MgV2O6 (space group C2/m, #12) by DFT (PBEsol) -> mean Mg-site bond distance (CN = 6) 2.128 angstrom
MoCu2Au2 (space group P-3m1) by rev-vdW-DF2 -> DOS within ~0.2 eV of EF 0.546 states/eV per atom
Y2CuIn (space group Fm-3m, #225) by HSE06 hybrid DFT -> formation energy per atom -0.44 eV atom⁻¹
LiHfNO (space group P-6m2, #187) by rMS-RPBEl -> cell volume per atom 12.0 Å^3/atom
CsGaF4 (space group P4/mmm, #123) by HSE06 hybrid DFT -> computed lowest direct bandgap 8.095 eV
In2GaSb3 (space group P3m1, #156) by r2SCAN+SOC -> cell volume per atom 33.1 Å^3/atom
ZnAu2Al (space group Cm, #8) by HISS+SOC -> computed Eg 0.00 eV
CaGeF6 (space group Fm-3m, #225), at a pressure of 4 GPa by r2SCANh -> computed lowest direct bandgap 8.791 eV
BeCu2Br4 (space group I-42m, #121) by DFT (PBEsol) (remark: without LO-TO splitting) -> maximum zone-center phonon frequency (no LO-TO splitting) 478 cm-1
CsRbZnTe (space group F-43m, #216) by r2SCAN meta-GGA -> formation energy per atom -0.64 eV atom⁻¹
SrV2O6 (space group C2/m, #12) by DFT-LDA (remark: doubtful: it includes the strain energy of another functional's geometry) -> formation energy per atom -2.87 eV atom⁻¹
MnFe2Co (space group R-3m, #166) by MACE-MPA-0 (machine-learned potential) -> frequency of the lowest Γ-point optical mode (negative values denote imaginary frequencies) 82.40 cm-1
SrZnO2 (space group Cmcm, #63) by r2SCANh -> computed lowest direct bandgap 3.565 eV; vs measured: SrZnO2 (Pnma): band gap = 3.95 eV (nanostructure, optical absorption edge)
CsLiSO4 (space group F-43m, #216) by DFT (PBEsol) (remark: without LO-TO splitting) -> maximum zone-center phonon frequency (no LO-TO splitting) 1108 cm-1
CaCuC2 (space group Amm2, #38) by DFT (PBEsol) -> DOS within ~0.2 eV of EF 0.300 states/eV per atom, mean carrier speed at the Fermi energy 4.514 10⁵ m/s, G_Hill 69.05 GPa, E_VRH 168.9 GPa, Drude ħω_p (rms average over x, y and z) 3.784 eV, orientation-averaged ρλ product 17.11 10⁻¹⁶ Ω m²
ZnAlNO (space group Pca21) by r2SCAN+D3(BJ) -> formation energy per atom -1.71 eV atom⁻¹
CoRh2In (space group Fm-3m, #225) by MACE-MPA-0 (machine-learned potential) -> cell volume per atom 15.1 Å^3/atom
AlInSiS (space group Cc) by DFT-LDA -> computed Eg 1.10 eV
LaRu2Ga2B (space group P4/mmm, #123) by r2SCAN meta-GGA -> basal-plane ρe-ph at room temperature 26.59 μΩ·cm, phonon-induced electrical resistivity in the c direction at room temperature 26.69 μΩ·cm, λ 0.164, electron mean free path at room temperature 12.50 nm
PtRh3 (space group Pm-3m) by DFT (PBEsol) -> frequency of the lowest Γ-point optical mode (negative values denote imaginary frequencies) 162.7 cm-1, λ 0.390, electron mean free path at room temperature 6.785 nm
β-Ca3N2 by HSE06 hybrid DFT -> computed Eg 1.72 eV; vs measured: Ca3N2 (α, anti-bixbyite, Ia-3): band gap = 1.55 eV
Rb2NaCaF6 (space group Fm-3m, #225), at a pressure of 3 GPa by HSE06 hybrid DFT (remark: doubtful: a missing or small moment may come from starting with too little spin, or none) -> computed Eg 0.00 eV
Zn2HgAsI3 (space group Pm, #6) by DFT-LDA -> formation energy per atom -0.54 eV atom⁻¹
ZnPd5As (space group P4/mmm, #123) by HSE06 hybrid DFT -> formation energy per atom -0.59 eV atom⁻¹